Computed values

Q: What does LDA give for Mo2IrCu (Pmm2)?
A: The density of states at the Fermi level is 0.671 states/eV per atom and the mean Fermi velocity is 4.094 10⁵ m/s.

Task: estimate the GFN1-xTB (tight binding) result for GaAl3P3As (Cm) (+2% biaxial strain in the (001) plane).
Answer: volume 22 Å³ per atom

In the lab, LiCuO (I4/mmm) shows a formation enthalpy of -391.1 kJ/mol (powder, 298 K, HCl solution calorimetry at room temperature).
Task: estimate the PBE result for LiCuO (Cmcm).
Answer: energy of formation -1.1 eV per atom

Q: What does GW (G₀W₀@PBEsol) give for NaH (Fm-3m) (+1% biaxial strain in the (001) plane)?
A: The calculated band gap is 5.9 eV.